First-principles data

We ran HSE06 hybrid DFT on hexagonal LuV2 (P6/mmm, hexagonal) and found that its atomic volume is 17.7 A^3/atom.
We ran DFT (PBEsol) on orthorhombic LaInOSe2 (Aem2, orthorhombic) and found that its atomic volume is 22.4 A^3/atom.
When ReMoSe4 (Cmmm) is calculated with DFT (PBEsol), the atomic volume is 20.6 A^3/atom.
When tetragonal HfMoNb (P4/nmm, tetragonal) is calculated with DFT (PBEsol), the atomic volume is 17.9 A^3/atom.
When cubic ordered Zr0.5Ti0.5Ir3 (Fm-3m, cubic) (-1.6% uniaxial strain along [001]) is calculated with r2SCAN meta-GGA, the atomic volume is 14.9 A^3/atom.
When monoclinic Re3SSe5 (Cm, monoclinic) is calculated with r2SCAN+rVV10, the atomic volume is 20.2 A^3/atom.
When TbPtBi (F-43m) is calculated with BEEF-vdW, the atomic volume is 26.7 A^3/atom.
We ran MACE-MPA-0 (machine-learned potential) on tetragonal TiAuTl2 (P4/mmm, tetragonal) and found that its atomic volume is 21.2 A^3/atom.
We ran r2SCAN meta-GGA on hexagonal ZnTe (P6_3/mmc, hexagonal) (started as P63/mmc) (remark: doubtful: it relaxed to a cell whose proportions differ from the given one's by over 8%) and found that its atomic volume is 30.3 A^3/atom. Experimentally, ZnTe (F-43m) has a volume of 28.22 Å³/atom (diffraction).
We ran r2SCAN+D3(BJ)-ATM on rhombohedral TaSe2 (R3m, rhombohedral) (at 6 GPa) and found that its atomic volume is 20.1 A^3/atom. Experimentally, TaSe2 (P63/mmc) at ambient pressure has a volume of 21.67 Å³/atom (diffraction).
We ran DFT-LDA on tetragonal Ba5AuZn4 (P4/mmm, tetragonal) and found that its atomic volume is 30.2 A^3/atom.
When RuCu2 (P-3m1) is calculated with mBEEF, the atomic volume is 12.2 A^3/atom.
When tetragonal CdPt5Pd2 (I4/mmm, tetragonal) is calculated with MACE-MPA-0 (machine-learned potential), the atomic volume is 15.9 A^3/atom.
We ran GAM on orthorhombic Ca3Y (Cmmm, orthorhombic) and found that its atomic volume is 39.1 A^3/atom.
We ran HSE12s on orthorhombic NbPd2 (Immm, orthorhombic) (at 3 GPa) and found that its atomic volume is 15.2 A^3/atom.
When monoclinic RuO4 (C2/c, monoclinic) (at 3 GPa) is calculated with r2SCAN+D3(BJ), the atomic volume is 12.9 A^3/atom.
When rhombohedral In2Ga4AlP7 (R3m, rhombohedral) (at 1.5 GPa) is calculated with r2SCAN meta-GGA, the atomic volume is 21.4 A^3/atom.
When trigonal Pb3STe2 (P3m1, trigonal) is calculated with MACE-MPA-0 (machine-learned potential), the atomic volume is 41.5 A^3/atom.
When monoclinic HfTaTi2O8 (C2/m, monoclinic) (+3% biaxial strain in the (001) plane) is calculated with r2SCAN meta-GGA, the atomic volume is 11.6 A^3/atom.
When rhombohedral In2Al5Sb6As (R3m, rhombohedral) (-4.5% biaxial strain in the (0001) plane) is calculated with r2SCAN meta-GGA, the atomic volume is 28.2 A^3/atom.
When La2Zn5In3 (P-4m2) is calculated with r2SCAN+SOC, the atomic volume is 22.1 A^3/atom.
When monoclinic C6H3Cl3 (C2/c, monoclinic) (at 3 GPa) is calculated with r2SCAN+rVV10, the atomic volume is 12.1 A^3/atom.
When Sn3Zr2SSe9 (P3m1) is calculated with r2SCAN+D3(BJ), the atomic volume is 25.6 A^3/atom.
When hexagonal OsO2F4 (P6_1, hexagonal) (+0.5% biaxial strain in the (0001) plane) is calculated with r2SCAN+rVV10+SOC, the atomic volume is 13.0 A^3/atom.
We ran HSE06+D3 on monoclinic C4H8CuN2O4 (P2_1/c, monoclinic) (at 4 GPa) and found that its atomic volume is 7.2 A^3/atom. Experiment gives C4H8CuN2O4 (P21/c) at ambient pressure a volume of 8.43 Å³/atom (298 K, diffraction).
When tetragonal EuNi4Sb2 (I4/mcm, tetragonal) is calculated with r2SCAN meta-GGA, the atomic volume is 16.5 A^3/atom.
When hexagonal Ti5Nb (P6/mmm, hexagonal) is calculated with MACE-MPA-0 (machine-learned potential), the atomic volume is 17.3 A^3/atom.
We ran r2SCAN+rVV10 on monoclinic ZrTi3Co2Ni2Ge4 (Pm, monoclinic) (at 3 GPa) and found that its atomic volume is 13.8 A^3/atom.
When monoclinic Li3PSSe3 (Cm, monoclinic) is calculated with DFT (PBEsol), the atomic volume is 21.6 A^3/atom.
When C6Al2Cl10N2S4 (P-1) (at 3 GPa) is calculated with PET-MAD-S 1.6+D3(BJ) (machine-learned potential), the atomic volume is 18.7 A^3/atom. When C6Al2Cl10N2S4 (P-1) at ambient pressure is measured, the volume is 22.63 Å³/atom (293 K, diffraction).
We ran HSE06+D3 on C4H12CuN2O4 (P21/c) (at 0.5 GPa) and found that its atomic volume is 8.1 A^3/atom. In experiments on C4H12CuN2O4 (P21/c) at ambient pressure, the volume is 8.71 Å³/atom (295 K, diffraction).
We ran HSE06 hybrid DFT on ScTa2Al4 (I4/mmm) and found that its atomic volume is 17.6 A^3/atom.